Calculated properties

In the lab, MnPd (P4/mmm) shows a volume of 14.84 Å³/atom (diffraction). HSE06 hybrid DFT gives tetragonal MnPd in P4/mmm, no. 123 (remark: not the ground state) an atomic volume of 15.6 Å^3/atom.